Computed values

r2SCAN run on monoclinic Ca-Ir compound Ca4Ir3 in C2/c finished: volume = 24.9 Å³ per atom
r2SCAN run on Rh3Sb2As2 in P21/c finished: volume = 19.2 Å³ per atom
r2SCAN run on monoclinic Sc-Ta-Ir compound ScTaIr2 in Pm finished: volume = 16.4 Å³ per atom
r2SCAN run on MoCr5Rh6 in P2/m finished: volume = 13.8 Å³ per atom
r2SCAN run on Hf2RhIrBi2 in Pm finished: volume = 21.8 Å³ per atom
r2SCAN run on Y10Ge3Sb3 in P-62m finished: volume = 26.5 Å³ per atom
r²SCAN+U run on triclinic potassium neptunium fluoride K5Np2F12 in P-1 finished: volume = 18.2 Å³ per atom
r2SCAN run on Hf4In5Al in P4/m finished: volume = 21.0 Å³ per atom
r2SCAN run on orthorhombic Ca-Pd-Pt-In compound CaPdPtIn5 in Imm2 finished: volume = 22.9 Å³ per atom
r²SCAN+U run on Na2BiCrF8 in Cmmm finished: volume = 14.3 Å³ per atom
r2SCAN run on monoclinic rhodium titanium ruthenium selenide RhTiRuSe4 in Cm finished: volume = 18.5 Å³ per atom
r2SCAN run on YPtSb in Pnma finished: volume = 21.9 Å³ per atom [observed: YPtSb (F-43m): volume = 23.05 Å³/atom (diffraction)]
r²SCAN+rVV10 run on triclinic C14H11Cl3N4O2 in P-1 finished: volume = 10.6 Å³ per atom
r²SCAN+U run on beta-lithium vanadyl arsenate finished: volume = 11.3 Å³ per atom [observed: volume = 11.39 Å³/atom (diffraction)]
r2SCAN run on monoclinic Y-Ni-Al compound Y3Ni3Al8 in C2/m finished: volume = 17.2 Å³ per atom
r²SCAN+rVV10 run on orthorhombic Ba3BPS7 in Pnma finished: volume = 25.6 Å³ per atom [observed: volume = 25.57 Å³/atom (298 K, diffraction)]
r²SCAN+rVV10 run on monoclinic GdSBr in P21/c finished: volume = 26.2 Å³ per atom
r2SCAN run on monoclinic Hf-Zn-In compound Hf4Zn2In5 in P2/m finished: volume = 20.4 Å³ per atom
r2SCAN run on hexagonal hafnium indium boride Hf2InB in P63/mmc finished: volume = 19.0 Å³ per atom
r2SCAN run on orthorhombic Ni-Cu-Sn compound Ni6Cu5Sn in Cmmm finished: volume = 11.6 Å³ per atom
r²SCAN+U run on Ni4AmO8 in C2/m finished: volume = 11.8 Å³ per atom
r²SCAN+rVV10 run on trigonal europium rhenium oxide EuRe2O8 in P-3m1 finished: volume = 15.9 Å³ per atom
r2SCAN run on monoclinic LaSbO4 (lanthanum orthoantimonate) in C2/c finished: volume = 14.0 Å³ per atom
r2SCAN run on rhombohedral vanadium iridium carbide V2IrC in R3m finished: volume = 11.4 Å³ per atom